{"compound": "InGa₂PBi₂", "space_group": "P3m1", "method": "DFT-HSE06", "calculated band gap [eV]": 0.0}
{"compound": "hexagonal Ga₂S₃", "system": "ε_biax = +2% in the (0001) plane, all other strains zero", "measured": "unstrained Ga2S3 (monoclinic, Cc): band gap = 3.05 eV (single crystal, 300 K, thermoreflectance)", "method": "DFT-PBEsol", "calculated band gap [eV]": 1.7}
{"compound": "NiMn₃", "space_group": "Pm3̄m", "method": "WC", "remark": "doubtful", "calculated band gap [eV]": 0.0}
{"compound": "zinc-blende BP", "measured": "band gap = 2.0 eV (adamantine, 300 K)", "method": "EV93", "calculated band gap [eV]": 1.4}